{"compound": "tetragonal Mo₂WTa₂", "space_group": "I4mm", "method": "r²SCAN", "unit cell dimension a [Å]": 3.201, "unit-cell parameter c [Å]": 16.08, "volumetric mass density [g/cm3]": 14.87, "mean nearest-neighbor separation [Å]": 2.747}
{"compound": "orthorhombic Pb₂BaF₆", "space_group": "Immm", "system": "at p = 10 GPa", "method": "PBEsol", "remark": "without LO-TO splitting", "ω_max(Γ) [1/cm]": 359}
{"compound": "tetragonal NiPd₂", "space_group": "I4/mmm", "system": "+1% [001] uniaxial strain", "method": "r²SCAN", "volume [Å³/atom]": 14}
{"compound": "Al6P5Sb", "space_group": "P3m1", "method": "r²SCAN", "lowest zone-centre optic mode frequency (negative when imaginary) [1/cm]": 47.43, "κl,avg (300 K) [W m-1 K-1]": 38.42, "κL perpendicular to c at 300 K [W m-1 K-1]": 51.52, "orientation-averaged phonon thermal conductivity at 300 K for isotopically pure material [W m-1 K-1]": 38.64}
{"compound": "trigonal Hf₂NbSiC₄", "space_group": "P3m1", "method": "HISS", "volume [Å³/atom]": 14}
{"compound": "hexagonal AgSr₂LiAs₂", "space_group": "P-6m2", "method": "PBEsol", "remark": "doubtful: the gap is so narrow that the bands may be inverted", "hole conductivity effective mass (directional harmonic mean) [m_0]": 0.060}
{"compound": "trigonal Ti₂Ta₂CN", "space_group": "P3m1", "method": "r²SCAN", "volumetric mass density [g/cm3]": 10.17, "mean nearest-neighbor separation [Å]": 2.138, "unit cell dimension a [Å]": 3.059, "unit-cell parameter c [Å]": 9.740, "Ti-site bond length averaged over the 3 nearest neighbours [Å]": 2.122}
{"compound": "cubic IrKRb₂O₆", "space_group": "Fm-3m", "method": "vdW-DF-cx", "formation energy from the elements [eV per atom]": -1.3}
{"compound": "Ti4CoCuAl4", "space_group": "Amm2", "method": "AM05", "remark": "doubtful: it includes the strain energy of another functional's geometry", "ΔE_mix vs. I4mm Ti₂CoAl₂ and I4mm Ti₂CuAl₂ [meV per atom]": 12.96}
{"compound": "rhombohedral AuSr₂P", "space_group": "R3m", "system": "in the Ba₂AuP lattice", "method": "Hartree-Fock", "computed Eg (direct) [eV]": 5.568}
{"compound": "hexagonal SnSi₃", "space_group": "P-6m2", "system": "+1% axial strain along [0001] at fixed cross-section", "method": "r²SCAN", "computed bandgap [eV]": 0.0}
{"compound": "cubic ZnCuPtHf", "space_group": "F-43m", "method": "r²SCAN", "lowest zone-centre optic mode frequency (negative when imaginary) [1/cm]": 97.87}
{"compound": "orthorhombic SnHf₂GeO₈", "space_group": "C222", "method": "vdW-DF", "volume [Å³/atom]": 14}
{"compound": "AgZn3", "space_group": "I4/mmm", "method": "PBEsol", "room-temperature resistivity [uOhm cm]": 7}
{"compound": "rhombohedral BaB₂GeO₆", "space_group": "R-3", "method": "LDA", "remark": "doubtful: it includes the strain energy of another functional's geometry", "formation energy from the elements [eV per atom]": -2.7}
{"compound": "Nb2H", "space_group": "C222", "method": "SCAN", "formation energy from the elements [eV per atom]": -0.2}
{"compound": "hexagonal CsBrF₂", "space_group": "P6₃/mmc", "method": "r2SCAN+D3(BJ)", "static k value": 5}
{"compound": "monoclinic magnesium selenide (MgSe)", "space_group": "P2₁/m", "system": "at p = 1.5 GPa", "method": "PBEsol", "lowest zone-centre optic mode frequency (negative when imaginary) [1/cm]": 48.18}
{"compound": "hexagonal Au₂Pd₃La", "space_group": "P6/mmm", "method": "PET-OMat-S (machine-learned potential)", "volume [Å³/atom]": 20}
{"compound": "monoclinic BiBa₂SbO₅", "space_group": "P2₁", "method": "PBEsol", "isotropic shear modulus μ (Hill approximation) [GPa]": 26.58, "E_VRH [GPa]": 68.61, "largest normal-mode wavenumber at the simulation cell's Brillouin-zone center [1/cm]": 628.5, "ΔE_mix vs. P21/c Ba₂Bi₂O₅ and P21/c Ba₂Sb₂O₅ [meV per atom]": -7.367, "polycrystalline Poisson's ratio ν (Hill average)": 0.291, "speed of sound (longitudinal, polycrystalline) [km s⁻¹]": 3.561}
{"compound": "orthorhombic Al₂Ga₃AsSb₄", "space_group": "Imm2", "method": "PBEsol", "remark": "doubtful: the gap is so narrow that the bands may be inverted", "hole conductivity effective mass (directional harmonic mean) [m_0]": 0.069}
{"compound": "cubic AgPtW₆", "space_group": "Pm-3", "method": "r²SCAN", "density of states N(E) averaged over approximately EF ± 0.2 eV [states/eV per atom]": 0.864}
{"compound": "ZrO2", "space_group": "P42/nmc", "system": "+1% uniaxial strain along [001]", "method": "PBEsol", "volume [Å³/atom]": 11, "lab value": "unstrained ZrO2 (P42/nmc): volume = 11.16 Å³/atom (diffraction)"}
{"compound": "Hf2ZnGa5", "space_group": "Cmmm", "method": "PET-OMAD-S (machine-learned potential)", "isotropic shear modulus μ (Hill approximation) [GPa]": 67.96, "E_VRH [GPa]": 168.2, "largest normal-mode wavenumber at the simulation cell's Brillouin-zone center [1/cm]": 228.9, "polycrystalline Poisson's ratio ν (Hill average)": 0.238, "speed of sound (longitudinal, polycrystalline) [km s⁻¹]": 4.517, "polycrystalline transverse sound velocity [km s⁻¹]": 2.649}